DFT results

DFT-PBE gives ZnSn2GeO4 (Cm, No. 8) a calculated band gap of 1.29 eV.

DFT (LDA) predicts that Ni2Cu2N (P4/mmm, No. 123) has a calculated band gap of 0.00 eV.

DFT-HSE06 predicts that In3AlP2N2 (Ima2, No. 46) (remark: doubtful: the step to a band edge, which was taken from another method's bands, may not hold here) has a calculated band gap of 0.00 eV.

HSE06@PBE gives Ge3Si3N8 (Imm2, No. 44) ((001) in-plane biaxial strain of +3%, no out-of-plane cell relaxation) a calculated band gap of 3.26 eV.

DFT (LDA) predicts that RuPdZnPb (P4mm, No. 99) ((001) biaxial strain, ε = +1.6%) has a calculated band gap of 0.00 eV.

HSEsol predicts that Pb3Cd3S2Se4 (P4mm) has a calculated band gap of 0.16 eV.

revPBE predicts that Ga4PAs3 (Pmm2, No. 25) (using the Al4PAs3 cell parameters) has a calculated band gap of 0.63 eV. When Ga4PAs3 (alloy, F-43m) is measured, the band gap is 1.72 eV (film, photoluminescence).

HSE06@PBE predicts that CdZnTe2 (P3m1, No. 156) ((0001) in-plane biaxial strain of +2%, no out-of-plane cell relaxation) has a calculated band gap of 1.36 eV.